Simulation summary

[GGA-PBEsol] tetragonal TaTiZrScO8 (I-4) (remark: doubtful): CBM effective mass = 1.34 m0
[GGA-PBEsol] Co2CuAl, (001) film, about 8 Å thick (on the ordered crystal's own axes), with In for the outermost Al: net magnetization = 0.6 μB per atom
[optB88-vdW] 2H-molybdenum ditelluride (P63/mmc), 2D sheet, 4-layer slab: VBM depth below vacuum = 5.0 eV [experiment: MoTe2 (P63/mmc): ionisation energy = 4.9 eV ((0001) face, photoemission)]
[PBEsol+D3(BJ)] hexagonal ordered Sn0.25Ge0.75 (P63mc): DOS within ~0.4 eV of E_F = 0.098 states/eV per atom
[PBE+D3(BJ)] spinel ZnGa2O4 (Fd-3m): calculated largest eigenvalue gap in the neighborhood of the Fermi level = 2.244 eV, calculated occupied-unoccupied gap = 2.244 eV
[PBE0@PBE] zinc-blende GaN (F-43m), (110) surface, 11.3 Å film: EA = 3.7 eV [experiment: GaN (wurtzite, P63mc): electron affinity = 4.1 eV (298 K)]
[GGA-PBE] PtNi5 (Cmmm), (100) surface, 3.6 Å film: DOS within ~0.2 eV of E_F = 1.633 states/eV per atom, electron spin polarization in an energy window around E_F = -78.88 %, max. atomic spin moment m_s = 0.800 μ_B
[MACE-MPA-0 (machine-learned potential)] hexagonal Li18SbAs5 (P-62m): formation enthalpy = -0.7 eV atom⁻¹
[vdW-DF-cx] monoclinic Ga6Te4SeS (Cm) (remark: doubtful: it includes the strain energy of another functional's geometry): Ga3Te2Se–Ga3Te2S mixing energy (C2/m endmembers as reference) = 0.547 meV per atom
[GGA-PBE] hexagonal CaCdAsCl (11-20) surface (P-6m2), film thickness 4.7 Å: EA = 2.7 eV
[SevenNet-l3i5 (machine-learned potential)] tetragonal Al3NiRu (I4mm) (remark: without LO-TO splitting): highest optical phonon frequency at Γ = 411 cm-1
[r²SCAN] hexagonal AuScSi (11-20) surface (P-6m2), film thickness 4.2 Å: γ_surf = 1.5 J/m^2
[r²SCAN] rhombohedral Ge3C (11-20) surface (R3m), film thickness 7.3 Å (remark: doubtful: it includes the strain energy of another functional's geometry): γ_surf = 0.8 J/m^2
[r²SCAN] orthorhombic NiCoSi (100) surface (Pmn21), film thickness 3.7 Å (remark: doubtful: it includes the strain energy of another functional's geometry): γ_surf = 2.5 J/m^2
[SevenNet-0 (machine-learned potential)] zinc-blende GaP (F-43m): average volume per atom = 21 A^3/atom [experiment: volume = 20.24 Å³/atom (diffraction)]
[GGA-PBE] Ta3Sb (Pm-3n), neutral Ta vacancy, 32-atom cell: mean radial displacement of the defect's first coordination shell (positive outward) = 0.002 Å, maximum atomic displacement in the host lattice = 0.078 Å
[GGA-PBEsol] rhombohedral ordered W0.8Mo0.2 (0001) surface (R-3m), film thickness 13.7 Å: electron work function = 4.3 eV
[r²SCAN] cubic SrTiO3 (Pm-3m): average volume per atom = 12 A^3/atom [experiment: volume = 11.85 Å³/atom (diffraction)]
[SevenNet-0 (machine-learned potential)] rhombohedral Al3Cu (R-3m): average volume per atom = 15 A^3/atom
[r²SCAN] cubic ordered Hf0.75Ti0.25C (Pm-3m), N atom occupying a C lattice site (next to 4 Hf and 2 Ti), 1 in every 16 substituted: lattice constant a = 4.567 Å, average of the 6 shortest interatomic distances from the doping site = 2.293 Å, change in average atomic volume = -0.387 %
[MACE-MPA-0 (machine-learned potential)] rhombohedral GaAl3La4O12 (R-3): bulk modulus K = 185 GPa
[GGA-PBEsol] monoclinic ordered Ge0.5Si0.5O2 (P21), neutral vacant O site (site 3 of 4), supercell of 24 atoms: mean radial displacement of the defect's first coordination shell (positive outward) = -0.307 Å, maximum atomic displacement in the host lattice = 0.842 Å
[revPBE] InGa4N5 (C2/m): calculated band-gap energy = 0.6 eV [experiment: In0.20Ga0.80N (alloy, P63mc): band gap = 2.4 eV (film, 298 K, n-type, corrected for Fermi energy using interpolated electron mass, resonant Raman scattering)]
[SCAN] ScInO3 (Pna21): In2O3–Sc2O3 mixing energy (Pbcn endmembers as reference) = 15.26 meV per atom